Simulation summary

According to LAK, AlB2-type ZrB2 in P6/mmm has a volume of 10.5 Å3/atom. In the lab, it shows a volume of 10.18 Å³/atom (diffraction). At the DFT (r2SCAN) level, 1T-VS2 in P-3m1 (ε_[11-20] = +1.2%, uniaxial) shows a magnetization M of 0.33 μB per atom. At the DFT-PBEsol level, B1 SrO (applied [001]–[110] shear of +3.6%) shows a softest optical mode frequency at q = 0 (negative if unstable) of 203.7 cm⁻¹. According to PET-OMat-S (machine-learned potential), Li3TaTe4 in P-43m has a softest optical mode frequency at q = 0 (negative if unstable) of 31.07 cm⁻¹. At the DFT (LDA) level, tetragonal Sc8SiC5 in I-4 (remark: doubtful: it includes the strain energy of another functional's geometry) shows an energy relative to the composition-weighted average of Sc4C3 and Sc4Si3 in their I-43d forms of 130.6 meV/atom. According to hybrid DFT (HSE06), Si7C in Pmm2 (-1.2% uniaxial strain along [010]) has a volume of 17.1 Å3/atom. According to GAM, tetragonal In2Ga2BAs5 in I-4m2 (ε_[110] = +3%, uniaxial) has an energy difference ΔE with respect to the unstrained lattice of 4.424 meV/atom and a tension-positive uniaxial stress of 2.053 GPa. At the DFT (r2SCAN) level, tetragonal KNa4CuO2Se in P4/mmm (ε_[001] = +3%, uniaxial) shows an average lateral strain of -0.596 %. At the PET-OMAD-S (machine-learned potential) level, cubic Zn3Ge in Pm-3m shows a volume of 15.4 Å3/atom. At the DFT (r2SCAN) level, tetragonal LaAgZnAl2 in I-4m2 shows a volume of 20.8 Å3/atom. According to DFT (LDA), Zr2Sn in I4/mmm has a D(E) averaged from about 0.2 eV below to about 0.2 eV above E_F of 0.760 states/eV per atom and an average Fermi velocity of 2.715 10⁵ m/s. According to DFT-PBEsol, tetragonal LuScAs2O8 in I-4m2 (applied [001]–[100] shear of +4.5%) has an energy difference ΔE with respect to the unstrained lattice of 5.697 meV/atom and a τ_shear of 3.362 GPa. According to DFT-PBEsol, orthorhombic InGa3PSb3 in Pmm2 (cell parameters taken from InAl3PSb3) has a calculated band gap of 0.00 eV. According to DFT (r2SCAN), tetragonal Be2CdZn2Te5 in I-4m2 has a softest optical mode frequency at q = 0 (negative if unstable) of 34.36 cm⁻¹, an average high-frequency dielectric constant of 7.439 and a long-wavelength refractive index n_∞ averaged over polarisation directions of 2.728. At the PET-OMAD-S (machine-learned potential) level, Ba3MgSe4 in Pm-3m shows a volume of 32.5 Å3/atom. According to rigid-ion Morse (force field), tetragonal SrCu2O2 in I41/amd (biaxially strained by +1.5% in the (001) plane) (remark: doubtful: it relaxed to a cell whose proportions differ from the given one's by over 8%) has a volume of 14.0 Å3/atom. According to r2SCAN+D3(BJ), monoclinic Bi2Te2S in C2/m has a volume of 31.8 Å3/atom. In the lab, Bi2Te2S (R-3m) shows a volume of 32.48 Å³/atom (diffraction). At the DD-r2SCANH level, tetragonal Li2SrGeS4 in I-42m shows a calculated band gap of 3.93 eV. In experiments on it, the band gap is 3.75 eV (tetragonal). At the DFT-PBEsol level, Ga4AlBN6 in R3 shows a volume of 10.2 Å3/atom. According to DFT-PBEsol, tetragonal GaBAs2 in P-4m2 (12 GPa) has a volume of 16.1 Å3/atom. At the DFT-PBEsol level, rhombohedral Ba4SSe3 in R-3m (cell parameters taken from Pb4SSe3) (remark: without LO-TO splitting) shows a highest phonon wavenumber at q = 0 (without LO–TO splitting) of 260 cm⁻¹. According to hybrid DFT (HSE06), triclinic SrAgBr6 in P-1 has a D(E) averaged from about 0.4 eV below to about 0.4 eV above E_F of 0.302 states/eV per atom. According to SevenNet-0 (machine-learned potential), rhombohedral Ba2Mg3Al in R-3m has a shear modulus (VRH average) of 12.37 GPa, a modulus of elasticity (Hill average) of 31.92 GPa, an elastic modulus C11 of 43.15 GPa, an elastic modulus C12 of 18.52 GPa, an elastic modulus C13 of 17.00 GPa and an elastic modulus C33 of 37.30 GPa. At the DD-RSH-CAM level, TiP2O6F2 in P-3m1 (-1.5% biaxial strain in the (0001) plane) shows a calculated band gap of 6.89 eV.